Formula & Symmetry & System & Method & Remark & Result & expt. \\
\hline
rhombohedral lutetium scandate & R3c, No. 161 & - & DFT (PBEsol) & - & G$_{Hill}$ 78.31 GPa; Young's modulus E in the Hill approximation 203.3 GPa; elastic stiffness c11 308.4 GPa; elastic stiffness c12 151.3 GPa; elastic stiffness c13 105.6 GPa; elastic stiffness c33 213.2 GPa & - \\
triclinic Ag$_{2}$Sn$_{3}$GeAs$_{6}$ & P1, No. 1 & - & MACE-MPA-0 (machine-learned potential) & - & cell volume per atom 27.5 Å³/atom & - \\
rhombohedral Bi$_{2}$AsS & R$\bar{3}$m, No. 166 & - & SCAN & - & N(E) within ~0.2 eV of E$_{F}$ 0.501 states/eV per atom; average electron speed at the Fermi level 8.770 10⁵ m/s & - \\
hexagonal zirconium disilicide & P6$_{2}$22, No. 180 & - & DFT (r2SCAN) & - & unit-cell parameter a 5.006 Å; c-axis length 6.895 Å; calculated density 4.907 g/cm³; average nearest-neighbor distance ⟨d$_{NN}$⟩ 2.693 Å & ZrSi2 (phase not stated): density 4.88 g/cm³ (orthorhombic) \\
rhombohedral PtCu$_{6}$ & R$\bar{3}$, No. 148 & - & HISS & - & cell volume per atom 12.5 Å³/atom & - \\
monoclinic RuAsS & P2$_{1}$, No. 4 & on the lattice of RuAsSe & GLLB-SC & - & calculated band gap 1.52 eV & unstrained RuAsS (arsenopyrite type, P21/c): optical gap 1.2 eV (298 K, approximate, diffuse reflectance) \\
rhombohedral CdZnTe$_{2}$ & R3m, No. 160 & -3% biaxial strain in the (0001) plane, other dimensions held & vdW-DF-cx+U & - & calculated smallest direct gap 0.945 eV & - \\
monoclinic Cu$_{4}$MnSi$_{2}$S$_{7}$ & C2, No. 5 & - & PBEsol+DMFT & - & largest local d moment surviving at long times in the paramagnet 4.778 μ_B; largest instantaneous d-shell moment m$_{inst}$ 4.802 μ_B & - \\
orthorhombic NiPdIn$_{2}$ & Pmm2, No. 25 & +1% biaxial strain in the (001) plane & DFT (PBEsol) & - & N(E) within ~0.4 eV of E$_{F}$ 0.425 states/eV per atom; E$_{strain}$ 1.907 meV/atom; direction-averaged in-plane stress σ$_{ip}$ (positive for tension) 1.813 GPa & - \\
Sc4AsTeSeS & P2/m & on the lattice of Sc4SbTeSeS & hybrid DFT (HSE06) & - & calculated band gap 0.00 eV & - \\
tetragonal Ni$_{2}$AuIn & P4/mmm, No. 123 & +0.75% biaxial strain in the (100) plane & LAK & - & calculated band gap 0.00 eV & - \\
Fe2TeS6 & P42/mnm & - & DFT (PBEsol) & - & net magnetic moment μ 0.36 μ_B/atom & - \\
chalcopyrite cadmium germanium arsenide & - & - & DFT (r2SCAN) & - & ΔE$_{f}$ -0.16 eV/atom & formation enthalpy -64.8 kJ/mol \\
trigonal Nb$_{3}$Cr$_{8}$Zn & P3m1, No. 156 & - & SCAN+rVV10 & - & N(E) within ~0.4 eV of E$_{F}$ 0.858 states/eV per atom & - \\
FeCoPI & Pmm2 & - & r2SCAN+rVV10 & - & calculated density 6.096 g/cm³; average nearest-neighbor distance ⟨d$_{NN}$⟩ 2.229 Å; unit-cell parameter a 3.696 Å; b 3.734 Å; c-axis length 5.382 Å; mean distance between the iodine site and the 4 closest atoms 2.460 Å & - \\
hexagonal ReMoP$_{2}$ & P6$_{3}$/mmc, No. 194 & - & hybrid DFT (HSE06) & without LO-TO splitting & maximum zone-center phonon frequency (no LO-TO splitting) 453 cm⁻¹ & - \\
triclinic C$_{6}$H$_{4}$ClNO$_{2}$ & P$\bar{1}$, No. 2 & at 1.5 GPa & rVV10 & - & hole effective mass (harmonic mean over directions) 2.987 m_0 & - \\
rhombohedral Nb$_{3}$Mo$_{2}$Cu$_{2}$ & R3m, No. 160 & at 3 GPa & DFT (r2SCAN) & - & volumetric change -1.645 % & - \\
tetragonal Ti$_{2}$Rh$_{8}$Zn$_{3}$InGa$_{2}$ & I4/mmm, No. 139 & - & mBEEF & doubtful: it includes the strain energy of another functional's geometry & ΔE$_{f}$ -0.76 eV/atom & - \\
tetragonal YPt$_{2}$Ge$_{2}$ & P4/nmm, No. 129 & at 12 GPa & rev-vdW-DF2 & - & cell volume per atom 17.3 Å³/atom & - \\
rhombohedral BeHg$_{3}$S$_{2}$Te$_{2}$ & R3m, No. 160 & - & SG4 & - & cell volume per atom 26.6 Å³/atom & - \\
orthorhombic uranium digermanide & Cmmm, No. 65 & +3% biaxial strain in the (100) plane & SOGGA11 & - & net magnetic moment μ 0.55 μ_B/atom & unstrained UGe2 (orthorhombic, ferromagnetic, Cmmm): saturation moment per atom 0.4667 μB \\
Zr5TaSi4 & P4/m & -1.2% biaxial strain in the (001) plane & PET-OMAD-S (machine-learned potential) & - & cell volume per atom 17.5 Å³/atom & - \\
hexagonal YIr$_{3}$Si$_{2}$ & P6/mmm, No. 191 & - & AM05 & - & ΔE$_{f}$ -0.96 eV/atom & - \\
Cl8PbSrZn2 & I-4, No. 82 & - & DFT (r2SCAN) & - & optical transition energy (median) 9.113 eV & - \\
Ga2Al5As4Sb3 & R3m & - & BLYP+D3 & - & calculated band gap 0.00 eV & - \\
tetragonal CdGeS$_{2}$ & P4/mmm, No. 123 & - & DFT (r2SCAN) & - & ΔE$_{f}$ -0.43 eV/atom & - \\
rhombohedral CB$_{4}$Cl$_{6}$O & R3m, No. 160 & at 1.5 GPa & rev-vdW-DF2 & - & CBM effective mass 2.82 m_0 & - \\
Ti10Zn8InGa & I4/mmm & - & WC & doubtful: it includes the strain energy of another functional's geometry & ΔE$_{f}$ -0.28 eV/atom & - \\
monoclinic CoNiSi$_{2}$ & P2$_{1}$, No. 4 & +1.8% shear strain between [010] and [001] & PET-OMat-S (machine-learned potential) & - & E$_{strain}$ 1.056 meV/atom; shear stress component 1.615 GPa & - \\
orthorhombic RuGa$_{2}$ & Fddd, No. 70 & - & QSGW & - & calculated band gap 0.58 eV & optical gap 0.85 eV (300 K, direct) \\
tetragonal LuPt$_{2}$Al$_{2}$ & P4/nmm, No. 129 & -2% uniaxial strain along [110] & DFT (r2SCAN) & - & mean ε$_{trans}$ 0.625 % & - \\